Computed values

AlCuCl4 in #82 | PBEsol+D3(BJ) | calculated largest energy gap near the Fermi level: 2.782 eV | calculated energy of the lowest unoccupied state relative to the highest occupied state: 2.782 eV; vs lab value: AlCuCl4 (P-42c): optical gap 4.39 eV (powder, diffuse reflectance)
SnIn2AgSr in #107 | BEEF-vdW (remark: doubtful: it includes the strain energy of another functional's geometry) | ΔHf: -0.28 eV per atom